Computed values

HgAsO3 (P-31m) was studied in r2SCAN with independent particles and HSE06's gap, where its high-frequency dielectric constant ε_∞ in the independent-particle approximation equals 4.03, its polarization anisotropy of the absorption onset equals 0.81 eV, its photovoltaic efficiency limit for an absorber thickness of 500 nm equals 4.9 % and its α at λ = 589 nm equals 0.00 per μm.
Within r2SCAN with independent particles and HSE06's gap, wolframite-type MgWO4 (P2/c) is found to have a high-frequency dielectric constant ε_∞ in the independent-particle approximation of 4.40, a V-number of 28.7, a polarization anisotropy of the absorption onset of 0.22 eV, a photovoltaic efficiency limit for an absorber thickness of 500 nm of 0.0 % and an α at λ = 589 nm of 0.00 per μm.
Sn2OF2 (#12) was studied in r2SCAN+rVV10 with independent particles and HSE06's gap, where its high-frequency dielectric constant ε_∞ in the independent-particle approximation equals 4.48, its V-number equals 11.1, its polarization anisotropy of the absorption onset equals 0.48 eV, its photovoltaic efficiency limit for an absorber thickness of 500 nm equals 2.3 % and its α at λ = 589 nm equals 0.00 per μm.
Within r2SCAN+rVV10 with independent particles and HSE06's gap, CuMgBO3 (#11) is found to have a high-frequency dielectric constant ε_∞ in the independent-particle approximation of 4.03, a polarization anisotropy of the absorption onset of 1.42 eV, a photovoltaic efficiency limit for an absorber thickness of 500 nm of 2.1 % and an α at λ = 589 nm of 0.00 per μm.
Within r2SCAN with independent particles and HSE06's gap, Hg3Ge3Si5O17 (#1) is found to have a high-frequency dielectric constant ε_∞ in the independent-particle approximation of 2.88, a polarization anisotropy of the absorption onset of 1.36 eV, a photovoltaic efficiency limit for an absorber thickness of 500 nm of 2.2 % and an α at λ = 589 nm of 0.00 per μm.
defect chalcopyrite CdGa2Se4 was studied in r2SCAN+rVV10 with independent particles and r2SCAN+rVV10's gap, where its high-frequency dielectric constant ε_∞ in the independent-particle approximation equals 7.10 and its polarization anisotropy of the absorption onset equals 0.11 eV. In the lab, it shows an electronic permittivity of 6.2 (along c).
Within an independent-particle absorption spectrum (r2SCAN+D4, shifted to HSE06's gap), ZnTe4Cl4 (#82) is found to have a high-frequency dielectric constant ε_∞ in the independent-particle approximation of 6.96, a static birefringence Δn (IPA) of 1.076, a static refractive index in the independent-particle approximation of 2.64 and a calculated offset of the absorption edge above E_g of 0.64 eV.
Ca2AgPCl2 (#194) was studied in r2SCAN+rVV10 with independent particles and HSE06's gap, where its high-frequency dielectric constant ε_∞ in the independent-particle approximation equals 5.68, its polarization anisotropy of the absorption onset equals 1.75 eV, its photovoltaic efficiency limit for an absorber thickness of 500 nm equals 28.7 % and its α at λ = 589 nm equals 6.65 per μm.
K3SbS4 (I-43m) was studied in an independent-particle absorption spectrum (r2SCAN, shifted to HSE06's gap), where its high-frequency dielectric constant ε_∞ in the independent-particle approximation equals 3.96, its static birefringence Δn (IPA) equals 0.000, its static refractive index in the independent-particle approximation equals 1.99, its V-number equals 15.5, its polarization anisotropy of the absorption onset equals 0.00 eV and its calculated offset of the absorption edge above E_g equals 0.33 eV.
Within an independent-particle absorption spectrum (r2SCAN, shifted to HSE06's gap), chalcopyrite-type LiPN2 is found to have a high-frequency dielectric constant ε_∞ in the independent-particle approximation of 3.87, a static birefringence Δn (IPA) of 0.015, a static refractive index in the independent-particle approximation of 1.97, a V-number of 50.3, a polarization anisotropy of the absorption onset of 0.36 eV and a calculated offset of the absorption edge above E_g of 1.10 eV.
NaHS (#160) was studied in r2SCAN with independent particles and r2SCAN's gap, where its high-frequency dielectric constant ε_∞ in the independent-particle approximation equals 3.38, its V-number equals 20.6 and its polarization anisotropy of the absorption onset equals 1.14 eV.
Within an independent-particle absorption spectrum (r2SCAN, shifted to HSE06's gap), AsSeBr (#11) is found to have a high-frequency dielectric constant ε_∞ in the independent-particle approximation of 10.64, a static birefringence Δn (IPA) of 0.386, a static refractive index in the independent-particle approximation of 3.26 and a calculated offset of the absorption edge above E_g of 0.12 eV.
Rb2Hg3Sn2F12 (C2/m) was studied in r2SCAN+rVV10 with independent particles and HSE06's gap, where its high-frequency dielectric constant ε_∞ in the independent-particle approximation equals 3.25, its polarization anisotropy of the absorption onset equals 1.24 eV and its α at λ = 589 nm equals 0.00 per μm.
Within r2SCAN with independent particles and HSE06's gap, Hg2W2O7 (#2) is found to have a high-frequency dielectric constant ε_∞ in the independent-particle approximation of 4.82, a V-number of 15.5, a polarization anisotropy of the absorption onset of 0.32 eV and an α at λ = 589 nm of 0.00 per μm.
CaAsO2Cl (#11) was studied in r2SCAN with independent particles and HSE06's gap, where its high-frequency dielectric constant ε_∞ in the independent-particle approximation equals 3.49, its V-number equals 33.7, its polarization anisotropy of the absorption onset equals 0.27 eV and its α at λ = 589 nm equals 0.00 per μm.
InSb2S4Cl (#12) was studied in r2SCAN+rVV10 with independent particles and HSE06's gap, where its high-frequency dielectric constant ε_∞ in the independent-particle approximation equals 9.32, its polarization anisotropy of the absorption onset equals 0.40 eV and its α at λ = 589 nm equals 0.17 per μm.
Within r2SCAN+rVV10 with independent particles and HSE06's gap, K2Te3 (Immm) is found to have a high-frequency dielectric constant ε_∞ in the independent-particle approximation of 10.60, a polarization anisotropy of the absorption onset of 1.26 eV and a photovoltaic efficiency limit for an absorber thickness of 500 nm of 19.1 %.
BiAuO2 (#11) (gap: HSE06, wavelength: 589, thickness: 500) was studied in r2SCAN with independent particles and HSE06's gap, where its high-frequency dielectric constant ε_∞ in the independent-particle approximation equals 6.56.
Within r2SCAN with independent particles and HSE06's gap, β-TeO2 (#61) is found to have a high-frequency dielectric constant ε_∞ in the independent-particle approximation of 4.60, a V-number of 18.7, a polarization anisotropy of the absorption onset of 0.42 eV and an α at λ = 589 nm of 0.00 per μm. Measurements on TeO2 (alpha, tetragonal paratellurite, P41212) find an electronic permittivity of 5.38 (single crystal, along c, 300 K, FT-IR reflectance).
cubic perovskite KPaO3 was studied in an independent-particle absorption spectrum (r2SCAN, shifted to HSE06's gap), where its high-frequency dielectric constant ε_∞ in the independent-particle approximation equals 3.65, its V-number equals 37.5, its polarization anisotropy of the absorption onset equals 0.00 eV, its α at λ = 240 nm equals 0.00 per μm and its calculated offset of the absorption edge above E_g equals 0.80 eV.
Within r2SCAN with independent particles and G0W0's gap, BaAlSnH (#156) is found to have a high-frequency dielectric constant ε_∞ in the independent-particle approximation of 12.03.
ordered InOI0.5Br0.5 (#25) was studied in r2SCAN+rVV10 with independent particles and r2SCAN+rVV10's gap, where its high-frequency dielectric constant ε_∞ in the independent-particle approximation equals 4.59 and its polarization anisotropy of the absorption onset equals 1.05 eV.
Within an independent-particle absorption spectrum (r2SCAN+rVV10, shifted to HSE06's gap), NaTaN2 (#166) is found to have a high-frequency dielectric constant ε_∞ in the independent-particle approximation of 7.39, a static birefringence Δn (IPA) of 0.591, a static refractive index in the independent-particle approximation of 2.72, a polarization anisotropy of the absorption onset of 0.27 eV and a calculated offset of the absorption edge above E_g of 0.69 eV.
Within an independent-particle absorption spectrum (r2SCAN, shifted to HSE06's gap), antiperovskite Ca3SbN is found to have a high-frequency dielectric constant ε_∞ in the independent-particle approximation of 8.11, a polarization anisotropy of the absorption onset of 0.00 eV and a calculated offset of the absorption edge above E_g of 0.02 eV.